DFT results

## Ruddlesden-Popper Ba3Zr2S7 (I4/mmm, No. 139)
DFT-HSE06 results
calculated smallest direct gap: 1.57 eV
calculated band-gap energy (incl. SOC): 1.24 eV
observed: Ba3Zr2S7 (P42/mnm): band gap = 1.28 eV (single crystal, 295 K, photoluminescence peak)

## LaOsGe3(101) surface (I4mm, No. 107)
DFT-PBEsol results
surface energy σ: 1.36 J/m²

## FeCo4Ga (P3m1, No. 156)
DFT-r2SCAN results
volume: 11.4 A^3/atom

## ScZnAl2 (P4/mmm, No. 123)
DFT-r2SCAN results
mass density: 4.07 g/cm3
energy above the convex hull of competing phases: 3 meV atom⁻¹
cohesive energy of the solid: 3.62 eV per atom
DOS at the Fermi level: 0.29 per eV per atom

## Ba2La3Si3O12F (P6_3/m, No. 176)
DD-r²SCANH with spin-orbit coupling results
calculated electronic band gap: 8.21 eV

## Ti15TaS32 (R-3m, No. 166)
r²SCANh results
volume: 19.7 A^3/atom

## La4AsTe7 (P-4m2)
r²SCAN+rVV10 results
formation enthalpy: -1.60 eV per atom

## Fe2TiO5 (C2/c, No. 15)
r²SCAN+U results
shear modulus G: 89 GPa
elastic modulus: 233 GPa

## molybdenite (MoS2) (P6_3/mmc, No. 194)
r²SCAN+rVV10 results
mass density: 4.90 g/cm3
energy above the convex hull of competing phases: -258 meV atom⁻¹
cohesive energy of the solid: 5.04 eV per atom
observed: density = 5.024 g/cm³, cohesive energy = 1488.1 kJ/mol (molybdenite-2H, 298 K, enthalpy of atomisation from thermochemical data)

## CoNiAs2 (P-3m1, No. 164)
DFT-PBEsol results
volume: 13.5 A^3/atom

## Fe6Ga2B (P-62m, No. 189), double counting: fixed, kelvin: 600
r²SCAN+DMFT at 600 K with a fixed double counting, paramagnetic results
DMFT spectral gap in the paramagnetic state: 0.0 eV
DMFT long-time local moment along one axis in the paramagnetic state, maximum over sites: 1.82 μB
largest unscreened (instantaneous) local moment along one axis within DMFT: 2.33 μB

## Sc4TeS2(131) surface (Cmcm, No. 63)
r²SCAN+rVV10 results
work function Φ: 3.26 eV

## Ti5Si4 (Pnma, No. 62)
DFT-r2SCAN results
formation enthalpy: -0.81 eV per atom
observed: Ti5Si4 (P41212): formation enthalpy = -707 kJ/mol (direct reaction calorimetry)

## BaErCuS3 (Cmcm, No. 63)
r²SCAN+rVV10 results
formation enthalpy: -2.02 eV per atom

## scheelite-type HfGeO4, Pd substitutional on Ge
the study of a defect (r²SCAN, along one configuration coordinate) results
full width at half maximum of the defect emission at room temperature: 0.68 eV
Huang–Rhys parameter S of the defect center: 15.7

## Na3BiNi2O6 (C2/m, No. 12)
r²SCAN+U results
mass density: 6.02 g/cm3
energy above the convex hull of competing phases: -32 meV atom⁻¹

## TiSnO4(110) surface (P-42_1m, No. 113)
r²SCAN+rVV10 results
surface energy σ: 1.08 J/m²

## V2GaN(10-12) surface (P6_3/mmc, No. 194)
DFT-r2SCAN results
work function Φ: 3.80 eV

## MgNi2Sb(10-11) surface (P6_3/mmc, No. 194), spin-paired calculation
DFT-r2SCAN results
surface energy σ: 1.32 J/m²

## Hf2GaC (P6_3/mmc, No. 194)
DFT-PBEsol results
mass density: 11.44 g/cm3
energy above the convex hull of competing phases: 6 meV atom⁻¹
DOS at the Fermi level: 0.27 per eV per atom

## Nb3B2(111) surface (P4/mbm, No. 127)
DFT-r2SCAN results
work function Φ: 4.37 eV
observed: Nb3B2 (P4/mbm): work function = 3.35 eV (extrapolated to 0 K from linear high-temperature dependence)

## Ag8Zn15Al8SnO32 (I-4)
r²SCANh results
calculated electronic band gap: 1.46 eV

## NaPt3B (P6/mmm)
DFT-PBEsol results
mass density: 14.09 g/cm3
energy above the convex hull of competing phases: -67 meV atom⁻¹
DOS at the Fermi level: 0.29 per eV per atom

## CaSc2S4 (Pnma)
DFT-r2SCAN results
energy separation to the next conduction band at the CBM: 0.44 eV
minimum splitting between the top two valence bands near the VBM: 0.12 eV
minimum eigenvalue of the hole effective-mass tensor: 0.39 m₀
largest principal effective mass of holes: 2.36 m₀
depth of the highest opposite-spin valence state below the valence band maximum: 0.00 eV
separation ΔE between the top valence band and the next lower band at the hole band edge: 0.22 eV

## Li2BaS2 (I4/mmm, No. 139)
DFT-HSE06 results
calculated smallest direct gap: 2.93 eV

## Al4SiC4 (P63cm)
DFT-r2SCAN results
volume: 11.2 A^3/atom
observed: Al4SiC4 (P63mc): volume = 11.20 Å³/atom (298 K, diffraction)

## YAg2(110) surface (I4/mmm, No. 139)
r²SCAN+rVV10 results
surface energy σ: 1.24 J/m²

## Ga2SeS2 (I4_1md, No. 109)
r²SCAN+rVV10 results
volume: 24.3 A^3/atom

## La2Ni4GaGe3 (P-4m2, No. 115)
DFT-r2SCAN results
net magnetization: 0.00 Bohr magnetons per atom

## Y2Pt4AlSi3 (P-4m2, No. 115)
DFT-r2SCAN results
shear modulus G: 38 GPa
elastic modulus: 106 GPa

## Ag8In3 (P21/m), (105) surface
DFT-r2SCAN results
work function Φ: 4.34 eV

## Hf4SiC2 (Cmcm)
DFT-PBEsol results
mass density: 12.03 g/cm3
energy above the convex hull of competing phases: 59 meV atom⁻¹
DOS at the Fermi level: 0.37 per eV per atom